Calculated properties

GGA-PBEsol gives a two-dimensional crystal of W₂SnS₃Se₃ (remark: doubtful) a work function of 5.6 eV.

In the lab, MoO3 (Pnma) shows a volume of 12.69 Å³/atom (diffraction). LDA predicts that MoO3 (Pm-3m) has a V/N of 13 Å^3/atom.

GGA-PBEsol gives Hf2VN3 (P-3m1) (+1.2% biaxial strain in the (11-20) plane) a density of states N(E) averaged over approximately EF ± 0.4 eV of 0.496 states/eV per atom, an energy relative to the unstrained structure of 3.579 meV atom⁻¹ and an avg. in-plane stress (+ = tension) of 4.976 GPa.

GGA-PBE predicts that Ag₅In₃O₄ (C2/m) (lattice fixed to that of In₃Na₅O₄) has a theoretical electronic band gap of 0.0 eV.

MACE-MPA-0 (machine-learned potential) predicts that Ni₄Co₂FeMn (Pmm2) (-2% [100] uniaxial strain) has an energy relative to the unstrained structure of 1.866 meV atom⁻¹ and a uniaxial stress σ (positive in tension) of -2.624 GPa.

HSE predicts that LaLuY2O6 (Pm) (-1% uniaxial strain along [010]) has a theoretical Eg^dir of 5.455 eV.

Experimentally, RbBr (Fm-3m) has an electronic permittivity of 2.3 and a refractive index of 1.553 (powder, at 589 nm, grain immersion in white light). r²SCAN gives rock-salt RbBr (Fm3̄m) a relative permittivity εr (electronic contribution, averaged over directions) of 2.407, a direction-averaged n(0) of 1.551 and a Δn (ne − no) of 0.000.

r²SCAN+D3(BJ) gives Nb2Ti2Se5Te3 (Pm) a theoretical electronic band gap of 0.0 eV.